DFT results

Compound; Symmetry; System; Theory; Remark; Result; experimental value
α-quartz silica; -; +1.5% axial strain in the [1-100] direction; HSE06; -; computed smallest direct gap 7.857 eV; unstrained SiO2 (P42/mnm): optical gap = 8.75 eV (single crystal, 290 K, optical absorption threshold)
YRu2Si2; I4/mmm; -; PBE; -; atomic volume 16.8 Å^3/atom; -
SrCo2P2; I4/mmm; -0.8% axial strain in the [001] direction; PBE; -; "density of states within about 0.2 eV of the Fermi energy 0.678 states/eV per atom; DOS spin polarization near EF 31.50 %; largest local spin magnetic moment μ_spin 0.349 μB"; -
TiSi3O8; R-3m; ordered, space group R-3m, 50% unlike pairs; SevenNet-0+D3(BJ) (machine-learned potential); -; E_rel (reference: R3m ordering, 50% unlike pairs) -0.039 meV atom⁻¹; -
Cs3TiF7; P4/mbm; -; PBE; doubtful; reciprocal of the direction-averaged inverse hole effective mass 3.400 m0; -
Si4GeC3; Cm; +1.5% axial strain in the [010] direction; PBEsol+D3(BJ); -; density of states within about 0.2 eV of the Fermi energy 0.117 states/eV per atom; -
Hf2ZrSe6; P-3m1; biaxially strained by +1.6% in the (0001) plane; PBE+D3(BJ); -; computed band gap 0.21 eV; -
CrPbO4; Cmmm; -; PBEsol; -; longest center-to-vertex distance in the Pb coordination polyhedron 2.208 Å; -
In2GaBi3S9; -; sheet; HSEsol; -; computed smallest direct gap 2.357 eV; -
Ti4SiGe3; Pmm2; -; PBEsol; -; atomic volume 17.1 Å^3/atom; -
NaLaSn2O6; I-42m; biaxially strained by -2% in the (110) plane; PBEsol; doubtful; strain-induced change in total energy 10.82 meV atom⁻¹; -
PdPtSi2; Pmc21; on the lattice of PdNiSi2; PBEsol; -; density of states within about 0.2 eV of the Fermi energy 0.230 states/eV per atom; -
Hf3Sn3N8; R-3m; -; PBE; -; atomic volume 13.6 Å^3/atom; -
ordered Ba0.5Sr0.5TiO3; P4/mmm; biaxially strained by +2.4% in the (100) plane; PBEsol; -; "lowest q = 0 optical phonon frequency ν_opt (minus sign if imaginary) -244.8 cm-1; average high-frequency dielectric constant 6.619; static refractive index n(0) averaged over directions 2.573"; Ba0.5Sr0.5TiO3 (alloy, Pm-3m): electronic permittivity = 5.43 (298 K, square of refractive index, film deposited at 25% OMR, refractive index squared), refractive index = 2.45 (film, at 470 nm, 298 K)
ordered Sn0.5Si1.5GeC; Cmm2; -; PET-OMAD-S (machine-learned potential); -; "shear modulus (VRH average) 47.40 GPa; VRH-averaged elastic modulus E 123.2 GPa; νH 0.299; aggregate compressional wave velocity VP 5.900 km/s; isotropic aggregate VS 3.158 km/s; Debye temperature from elastic wave velocities 414.5 K"; -
antifluorite magnesium stannide; Fm-3m; -; r2SCAN+D3(BJ); -; "νH 0.201; aggregate compressional wave velocity VP 5.136 km/s; isotropic aggregate VS 3.143 km/s; Debye temperature from elastic wave velocities 352.2 K"; Debye temperature = 340 K (from elastic constants, from measured elastic constants)